Calculated properties

1. Mn2AlB2 MAB phase (space group Cmmm): PBEsol volume 8.8 Å³ per atom [lab value: volume 9.35 Å³/atom (diffraction)]
2. Mo<sub>4</sub>W<sub>5</sub>Ta (space group P4/mmm, No. 123), -1.5% biaxial strain in the (001) plane: EAM (force field) volume 15.8 Å³ per atom
3. ordered CuAlSe<sub>0.5</sub>Te<sub>1.5</sub> (space group C2, No. 5): SevenNet-0 (machine-learned potential) volume 26.5 Å³ per atom
4. MoBa<sub>3</sub>N<sub>3</sub> (space group Cmcm, No. 63): PBEsol volume 21.7 Å³ per atom